Calculated properties

[SCAN] InGaSSe, two-dimensional structure: computed band gap = 1.78 eV
[GGA-PBEsol] trigonal CsAu3O2 (cesium gold oxide) [P-3m1]: computed band gap = 1.67 eV
[HSE06@PBE] tetragonal Bi2O2Se [I4/mmm], +1.2% biaxial strain in the (110) plane: computed band gap = 1.16 eV
[GGA-PBE] trigonal GaB3N2Sb2 [P3m1]: computed band gap = 0.00 eV
[HSE06@PBE] cubic MgTe (magnesium telluride) [Fm-3m]: computed band gap = 1.05 eV; vs experimental value: MgTe (F-43m): band gap 3.6 eV
[GGA-PBE] orthorhombic ZnTiO3 (zinc titanium oxide) [Pna21], +3% biaxial strain in the (001) plane, other dimensions held: computed band gap = 2.85 eV; vs experimental value: unstrained ZnTiO3 (R-3): band gap 3.1 eV
[GGA-PBEsol] orthorhombic RbKAl2F8 (rubidium potassium aluminum fluoride) [Cmmm]: computed band gap = 7.04 eV
[HSE06@PBE] MgZnO2 [Fd-3m]: computed band gap = 4.87 eV; vs experimental value: Mg0.5Zn0.5O (alloy): band gap 4.5 eV (film, metastable solid solution)
[HSE] monoclinic Sc2GeSiO7 [Cm]: computed band gap = 6.54 eV
[PBE0] tetragonal BaCaHf2O6 (barium calcium hafnium oxide) [P4/mmm], at 3 GPa: computed band gap = 5.88 eV
[GGA-PBEsol] GaAl2PAs2 [P3m1]: computed band gap = 1.21 eV
[r²SCAN0] orthorhombic LiCr3O8 (lithium chromium oxide) [Pnnm], -1% uniaxial strain along [001] (remark: not the ground state): computed band gap = 3.98 eV
[PBE0@PBE] perovskite BaZrS3 [Pnma], +3% biaxial strain in the (010) plane, other dimensions held: computed band gap = 2.75 eV; vs experimental value: unstrained BaZrS3 (distorted perovskite, Pnma): band gap 1.83 eV (powder, diffuse reflectance and transmittance)
[GGA-PBE] tetragonal Co4NiAl5 intermetallic [P4/m], -3.6% biaxial strain in the (001) plane, other dimensions held: computed band gap = 0.00 eV
[LDA] orthorhombic HfRu2IrO8 (hafnium ruthenium iridium oxide) [Pmmm], +4.5% biaxial strain in the (100) plane: computed band gap = 0.00 eV
[HSE] monoclinic CrPS4 [C2/m], spins alternating (110) planes: computed band gap = 2.42 eV; vs experimental value: CrPS4 (C2/m): optical gap 1.4 eV (optical absorption edge)
[HSE] cubic WTe2 (tungsten telluride) [Pa-3]: computed band gap = 0.00 eV; vs experimental value: WTe2 (6-layer polytype, Pmn21): band gap 0.03 eV (film, doped, 2 layers, 10 K, ARPES)
[HSE03] trigonal GeBi3SbS7 [P3m1]: computed band gap = 0.91 eV
[LDA] rhombohedral GaAl7 intermetallic [R-3m]: computed band gap = 0.00 eV
[HSE06@PBE] GaAs (gallium arsenide): computed band gap = 1.26 eV; vs experimental value: band gap 1.35 eV (cubic)
[HSEsol] cubic PbTiO3 (lead titanium oxide) [Pm-3m], on the lattice of PbSnO3: computed band gap = 2.79 eV
[GGA-PBEsol] TaMo3S7Te [Cm]: computed band gap = 0.00 eV
[LDA] Mn4N [P-43m]: computed band gap = 0.00 eV
[LDA] YSc2In2N5 [R-3m]: computed band gap = 1.24 eV